Simulation summary

compound & space group & case & method & remark & result & expt. \\
\hline
cubic LaAlO$_3$ & Pm$\bar{3}$m & - & MACE-MPA-0 (machine-learned potential) & - & shear modulus (Hill average) 124.3 GPa; Young's modulus (Hill average) 309.1 GPa; elastic constant C11 334.1 GPa; elastic constant C12 133.6 GPa; elastic constant C44 143.6 GPa; Poisson's ratio (Hill average) 0.243 & - \\
bcc Fe & Im$\bar{3}$m & - & MACE-MPA-0 (machine-learned potential) & - & shear modulus (Hill average) 98.90 GPa; Young's modulus (Hill average) 255.5 GPa; elastic constant C11 292.3 GPa; elastic constant C12 160.6 GPa; elastic constant C44 129.8 GPa & shear modulus = 81.4 GPa (α), Young's modulus = 210 GPa (welded), C11 = 237 GPa (bcc, 250 K), C12 = 135 GPa (bcc), C44 = 116 GPa (α, 298 K) \\
W2Cr & P-3m1 & - & MACE-MPA-0 (machine-learned potential) & without LO-TO splitting & top optical phonon 178 cm-1 & - \\
HfO2 & P42/nmc & +3% uniaxial strain along [001], other dimensions held & DFT (PBEsol) & doubtful & energy relative to the unstrained cell 8.688 meV/atom & - \\
WMo3Se8 & P-6m2 & +0.5% biaxial strain in the (0001) plane & DFT-LDA & - & energy relative to the unstrained cell 0.594 meV/atom; mean in-plane stress, positive in tension 1.172 GPa & - \\
NaHgSb & P6$_3$/mmc & - & DFT (PBE) & - & shear modulus (Hill average) 8.40 GPa; Young's modulus (Hill average) 22.45 GPa; elastic constant C11 69.89 GPa; elastic constant C12 45.51 GPa; elastic constant C13 8.11 GPa; elastic constant C33 15.88 GPa & - \\
ThTc$_2$Si$_2$ & I4/mmm & +0.8% biaxial strain in the (001) plane & DFT (PBEsol) & - & lowest optical phonon at the zone centre (negative if imaginary) 91.51 cm⁻¹ & - \\
Ga$_3$AsSb$_2$ & I$\bar{4}$m2 & +3% biaxial strain in the (001) plane, other dimensions held & DFT (PBEsol) & doubtful & energy relative to the unstrained cell 16.97 meV/atom & - \\
BaZn2PAs & P4mm & - & HSE06 hybrid DFT & - & calculated band gap 0.57 eV & - \\
ScCo$_3$C & Pm$\bar{3}$m & - & DFT (PBEsol) & doubtful & density of states within about 0.2 eV of the Fermi level 0.371 states/eV per atom & - \\
NaBiZr$_2$O$_6$ & Fm$\bar{3}$m & - & DFT (PBE) & - & calculated smallest direct gap 0.888 eV & - \\
Ti2Fe4SnC & P4/mmm & - & DFT-LDA & - & lattice constant a 3.937 Å; lattice constant c 5.735 Å; density 8.405 g/cm³; mean distance to the nearest neighbour 2.394 Å; shortest distance from Ti to its first shell of neighbours 2.351 Å; longest distance from Ti to its first shell of neighbours 2.868 Å & - \\
zinc blende InBi & - & - & AM05 & - & volume 38.4 Å³/atom & InBi (P4/nmm): volume = 29.88 Å³/atom (diffraction) \\
TiPt$_2$PdSi$_4$ & Pm & - & DFT-LDA & - & density of states within about 0.2 eV of the Fermi level 0.578 states/eV per atom & - \\
SnGeO4 & Cmmm & +1% biaxial strain in the (001) plane, other dimensions held & rigid-ion Morse (force field) & - & lowest optical phonon at the zone centre (negative if imaginary) 160.8 cm⁻¹ & - \\
NaZnP & P4/nmm & +3% uniaxial strain along [001] & DFT (PBEsol) & - & lattice constant a 3.988 Å; lattice constant c 7.052 Å; density 3.534 g/cm³; mean distance to the nearest neighbour 2.652 Å; shortest distance from P to its first shell of neighbours 2.478 Å; longest distance from P to its first shell of neighbours 2.478 Å & unstrained NaZnP (P4/nmm): a = 4.066 Å \\
GeSi$_2$N$_4$ & Pm & +1% biaxial strain in the (100) plane, other dimensions held & DFT (PBEsol) & - & hole mass (harmonic mean over directions) 1.137 m_e; mean in-plane stress, positive in tension 5.087 GPa & - \\
RuO$_4$ & C2/c & at 4 GPa & DFT-LDA & doubtful & hole mass (harmonic mean over directions) 1.372 m_e & - \\
GaB$_2$AsSb$_2$ & Imm2 & - & DFT (PBE) & - & volume 20.2 Å³/atom & - \\
Mn$_6$AuGaC$_2$ & P4/mmm & +1% biaxial strain in the (100) plane, other dimensions held & optB88-vdW & - & net moment 1.44 μB/atom & - \\
L12 Ni$_3$Mn & Pm$\bar{3}$m & - & r2SCAN meta-GGA & - & elastic Debye temperature 496.1 K & - \\
CaSnF$_4$ & P4/nmm & - & HSE06@PBE & - & calculated smallest direct gap 4.549 eV & - \\
ScSbSeTe$_2$ & Cm & - & rev-vdW-DF2 & - & energy of formation -0.73 eV/atom & - \\
Sn$_2$MgO$_3$ & Cmm2 & - & RPBE & doubtful: it relaxed to a cell whose proportions differ from the given one's by over 8% & energy of formation -1.47 eV/atom & - \\
ordered Ga$_{0.75}$Al$_{0.25}$N & Cmmm & on the lattice of Sc3AlN4 & DFT (PBE) & - & mean distance to the nearest neighbour 2.158 Å; mean distance from the Ga site to its 6 nearest neighbours 2.228 Å & - \\
ordered Mg$_{0.25}$Hg$_{0.375}$Zn$_{0.375}$S & P3m1 & -2% biaxial strain in the (0001) plane & MACE-MPA-0 (machine-learned potential) & - & energy relative to the unstrained cell 5.887 meV/atom; mean in-plane stress, positive in tension -2.059 GPa & - \\
AlTaO$_4$ & I4$_1$md & +3% biaxial strain in the (001) plane, other dimensions held & DFT (PBE) & - & calculated smallest direct gap 2.702 eV & - \\
AgBePt$_{2}$ & Fm$\bar{3}$m, cubic & - & SevenNet-0 (machine-learned potential) & - & lowest optical phonon at the zone centre (negative if imaginary) 76.71 cm⁻¹ & - \\
ordered In$_{0.25}$Ga$_{0.375}$Al$_{0.375}$N & Pm & Pm order with 60% unlike pairs & HSE06@PBE & - & calculated band gap 2.23 eV & - \\
HfV$_5$CN$_5$ & P3m1 & -1.2% biaxial strain in the (0001) plane & DFT (PBE) & - & density of states within about 0.4 eV of the Fermi level 0.619 states/eV per atom; energy relative to the unstrained cell 4.434 meV/atom; mean in-plane stress, positive in tension -6.146 GPa & - \\
AsAl2BN4 & Pm & +1.5% biaxial strain in the (001) plane & DFT (PBE) & - & mean electron mass 0.95 m_e & - \\
AuAlSe$_2$ & - & freestanding sheet & DFT (PBE) & without LO-TO splitting & top optical phonon 394 cm-1 & - \\